First-principles data

La3O6Ti in Pm, #6; the learned potential PET-MAD, at its own relaxed structure and not DFT's; volume after relaxation with a machine learning potential 14.18 Å³ per atom; ML-potential energy of formation for structures optimised with the same potential -3.568 eV per atom; energy relative to competing phases from a machine-learning potential at its own optimized geometries 35 meV atom⁻¹
lanthanum indate in R-3c, #167; the learned potential PET-MAD, at its own relaxed structure and not DFT's; volume after relaxation with a machine learning potential 14.01 Å³ per atom; ML-potential energy of formation for structures optimised with the same potential -2.755 eV per atom; energy relative to competing phases from a machine-learning potential at its own optimized geometries 44 meV atom⁻¹; vs measured: LaInO3 (Pnma): volume 13.97 Å³/atom (295 K, diffraction)
strontium scandate in P21/m, #11; the learned potential PET-MAD, at its own relaxed structure and not DFT's; volume after relaxation with a machine learning potential 14.42 Å³ per atom; ML-potential energy of formation for structures optimised with the same potential -3.623 eV per atom; energy relative to competing phases from a machine-learning potential at its own optimized geometries 44 meV atom⁻¹
NbPSe in R-3m, #166; the learned potential PET-MAD, at its own relaxed structure and not DFT's; volume after relaxation with a machine learning potential 20.38 Å³ per atom; ML-potential energy of formation for structures optimised with the same potential -0.846 eV per atom; energy relative to competing phases from a machine-learning potential at its own optimized geometries 30 meV atom⁻¹; vs measured: NbPSe (Immm): volume 17.15 Å³/atom (diffraction)
YIrB in Imma; the learned potential PET-MAD, at its own relaxed structure and not DFT's; volume after relaxation with a machine learning potential 16.03 Å³ per atom; ML-potential energy of formation for structures optimised with the same potential -0.523 eV per atom; energy relative to competing phases from a machine-learning potential at its own optimized geometries 300 meV atom⁻¹
Ga2Ge2Ta in Pmma, #51; the learned potential PET-MAD, at its own relaxed structure and not DFT's; volume after relaxation with a machine learning potential 18.63 Å³ per atom; ML-potential energy of formation for structures optimised with the same potential -0.050 eV per atom; energy relative to competing phases from a machine-learning potential at its own optimized geometries 130 meV atom⁻¹
triphosphorus pentanitride in P21, #4; the learned potential PET-MAD, at its own relaxed structure and not DFT's; volume after relaxation with a machine learning potential 10.96 Å³ per atom; ML-potential energy of formation for structures optimised with the same potential -0.284 eV per atom; energy relative to competing phases from a machine-learning potential at its own optimized geometries 122 meV atom⁻¹; vs measured: P3N5 (Imm2): volume 9.25 Å³/atom (diffraction); P3N5 (phase not stated): formation enthalpy -71.4 kcal/mol, or -0.387 eV/atom (relative to white phosphorus)
MnGe3 in Cmcm; the learned potential PET-OMATPES, at its own relaxed structure and not DFT's; volume after relaxation with a machine learning potential 21.47 Å³ per atom; ML-potential energy of formation for structures optimised with the same potential 0.117 eV per atom; energy relative to competing phases from a machine-learning potential at its own optimized geometries 235 meV atom⁻¹
Ag2SeO3 in P-1; the learned potential PET-MAD, at its own relaxed structure and not DFT's; volume after relaxation with a machine learning potential 15.47 Å³ per atom; ML-potential energy of formation for structures optimised with the same potential -0.523 eV per atom; energy relative to competing phases from a machine-learning potential at its own optimized geometries 33 meV atom⁻¹; vs measured: Ag2SeO3 (P21/c): volume 14.53 Å³/atom (diffraction), formation enthalpy -365.44 kJ/mol
Al2Sr in I41/amd, #141; the learned potential PET-MAD, at its own relaxed structure and not DFT's; volume after relaxation with a machine learning potential 27.37 Å³ per atom; ML-potential energy of formation for structures optimised with the same potential -0.263 eV per atom; energy relative to competing phases from a machine-learning potential at its own optimized geometries 38 meV atom⁻¹
CO4Si in I-4, #82; the learned potential PET-MAD, at its own relaxed structure and not DFT's; volume after relaxation with a machine learning potential 10.32 Å³ per atom; ML-potential energy of formation for structures optimised with the same potential -1.951 eV per atom; energy relative to competing phases from a machine-learning potential at its own optimized geometries 242 meV atom⁻¹
Cu7Si2 in P-3m1, #164; the learned potential PET-MAD, at its own relaxed structure and not DFT's; volume after relaxation with a machine learning potential 11.62 Å³ per atom; ML-potential energy of formation for structures optimised with the same potential -0.025 eV per atom; energy relative to competing phases from a machine-learning potential at its own optimized geometries 56 meV atom⁻¹
Ga2In in R-3m, #166; the learned potential PET-MAD, at its own relaxed structure and not DFT's; volume after relaxation with a machine learning potential 22.00 Å³ per atom; ML-potential energy of formation for structures optimised with the same potential 0.032 eV per atom; energy relative to competing phases from a machine-learning potential at its own optimized geometries 32 meV atom⁻¹
Ga2Sr2Te5 in Pna21, #33; the learned potential PET-MAD, at its own relaxed structure and not DFT's; volume after relaxation with a machine learning potential 34.53 Å³ per atom; ML-potential energy of formation for structures optimised with the same potential -1.132 eV per atom; energy relative to competing phases from a machine-learning potential at its own optimized geometries 36 meV atom⁻¹
NbZn2 in Cmmm; the learned potential PET-MAD, at its own relaxed structure and not DFT's; volume after relaxation with a machine learning potential 15.29 Å³ per atom; ML-potential energy of formation for structures optimised with the same potential -0.183 eV per atom; energy relative to competing phases from a machine-learning potential at its own optimized geometries 71 meV atom⁻¹; vs measured: NbZn2 (P63/mmc): volume 15.02 Å³/atom (diffraction)
IrSiTe3 in R-3, #148; the learned potential PET-MAD, at its own relaxed structure and not DFT's; volume after relaxation with a machine learning potential 27.24 Å³ per atom; ML-potential energy of formation for structures optimised with the same potential -0.237 eV per atom; energy relative to competing phases from a machine-learning potential at its own optimized geometries 99 meV atom⁻¹
platinum(III) oxide in P-1, #2; the learned potential PET-MAD, at its own relaxed structure and not DFT's; volume after relaxation with a machine learning potential 12.30 Å³ per atom; ML-potential energy of formation for structures optimised with the same potential -0.373 eV per atom; energy relative to competing phases from a machine-learning potential at its own optimized geometries 211 meV atom⁻¹
Cu3O4 in Pnnm; the learned potential PET-MAD, at its own relaxed structure and not DFT's; volume after relaxation with a machine learning potential 11.04 Å³ per atom; ML-potential energy of formation for structures optimised with the same potential -0.644 eV per atom; energy relative to competing phases from a machine-learning potential at its own optimized geometries 42 meV atom⁻¹
MgZrSnO4 in Pna21; the learned potential PET-MAD, at its own relaxed structure and not DFT's; volume after relaxation with a machine learning potential 12.63 Å³ per atom; ML-potential energy of formation for structures optimised with the same potential -2.726 eV per atom; energy relative to competing phases from a machine-learning potential at its own optimized geometries 144 meV atom⁻¹
Cu3GaO3 in R-3, #148; the learned potential PET-MAD, at its own relaxed structure and not DFT's; volume after relaxation with a machine learning potential 10.17 Å³ per atom; ML-potential energy of formation for structures optimised with the same potential -0.806 eV per atom; energy relative to competing phases from a machine-learning potential at its own optimized geometries 269 meV atom⁻¹
LaS4Y in Pc, #7; the learned potential PET-MAD, at its own relaxed structure and not DFT's; volume after relaxation with a machine learning potential 24.92 Å³ per atom; ML-potential energy of formation for structures optimised with the same potential -2.031 eV per atom; energy relative to competing phases from a machine-learning potential at its own optimized geometries 54 meV atom⁻¹
BiLiO2 in P4/nmm, #129; the learned potential PET-MAD, at its own relaxed structure and not DFT's; volume after relaxation with a machine learning potential 16.77 Å³ per atom; ML-potential energy of formation for structures optimised with the same potential -1.340 eV per atom; energy relative to competing phases from a machine-learning potential at its own optimized geometries 263 meV atom⁻¹; vs measured: BiLiO2 (Ibam): volume 14.51 Å³/atom (diffraction)
hafnium tetrafluoride in P21/c, #14; the learned potential PET-MAD, at its own relaxed structure and not DFT's; volume after relaxation with a machine learning potential 11.79 Å³ per atom; ML-potential energy of formation for structures optimised with the same potential -4.080 eV per atom; energy relative to competing phases from a machine-learning potential at its own optimized geometries -4042 meV atom⁻¹; vs measured: HfF4 (C2/c): volume 11.89 Å³/atom (diffraction); HfF4 (monoclinic, C2/c): formation enthalpy -461.4 kcal/mol (298 K)
Na2Pb in Cmcm; the learned potential PET-MAD, at its own relaxed structure and not DFT's; volume after relaxation with a machine learning potential 27.94 Å³ per atom; ML-potential energy of formation for structures optimised with the same potential -0.249 eV per atom; energy relative to competing phases from a machine-learning potential at its own optimized geometries 14 meV atom⁻¹